Pu₃Al in #99 (+3.6% equibiaxial strain in (001), other strain components zero) was studied in GAM, where its magnetic moment equals 0.00 μB per atom.

Within HSE, LiHfCoGe in F-43m (on the lattice of LiHfIrGe) is found to have a largest local spin magnetic moment μ_spin of 0.000 Bohr magnetons, a Voigt-Reuss-Hill Poisson ratio ν_VRH of 0.216, a polycrystalline longitudinal sound velocity of 4.280 km/s, a transverse wave speed c_T in a polycrystalline solid of 2.577 km/s and a Debye temperature derived from elastic moduli of 344.9 K.

MnPt₃Pd in #44 was studied in r²SCAN-L (remark: not the ground state), where its calculated band gap equals 0.00 eV.

Within GGA-PBEsol, SrMgLa2O5 in Immm is found to have a calculated band gap of 2.77 eV.

C8H6O4 in P-1 was studied in HSE06+D3(BJ), where its lowest Γ-point phonon frequency excluding acoustic modes (imaginary reported as negative) equals 60.77 cm⁻¹.

AlGa₂N₃ in #36 (-1.5% [001] uniaxial strain) was studied in LDA, where its calculated minimum vertical band gap equals 2.827 eV. Experimentally, AlGa2N3 (alloy, P63mc) has a band gap of 4.09 eV (film, photoluminescence peak).

Within SG4, CoPt₂Ni₃Si₆ in #99 (+1% [110] uniaxial strain) is found to have a volume per atom of 12.4 Å³/atom.

Ba₂La₂O₅ in #123 was studied in GGA-PBEsol, where its volume per atom equals 20.0 Å³/atom.

Within r²SCAN, Na2MgZnF6 in R3 is found to have an enthalpy of formation of -3.12 eV atom⁻¹.

CsCl-type PdCu was studied in MS2, where its volume per atom equals 13.0 Å³/atom. In experiments on it, the volume is 13.34 Å³/atom (diffraction).

Within GGA-PBEsol, Cu₂Li₂MoO₄ in #12 is found to have a mass density of 5.685 g cm⁻³, an average nearest-neighbor distance of 1.960 angstrom, a cell length a of 10.98 angstrom, a lattice constant b of 2.761 angstrom, a c-axis lattice parameter of 6.612 angstrom and a lattice parameter β (conventional cell) of 118.8 deg.

CuAgIn₂S₃Te in #8 was studied in GGA-PBEsol, where its enthalpy of formation equals -0.38 eV atom⁻¹.

C₃H₃N₇S₃ in #2 was studied in r²SCAN+D3(BJ), where its volume per atom equals 13.5 Å³/atom.

Within evGW@r²SCAN, PdSBr in C2/m (+1.5% biaxial strain in the (001) plane) is found to have a calculated minimum vertical band gap of 2.377 eV.

Within HSEsol, NbPt₃ in #59 is found to have a calculated band gap of 0.00 eV.

Within LDA, ReNi₇ in #225 (remark: doubtful) is found to have an enthalpy of formation of 0.05 eV atom⁻¹.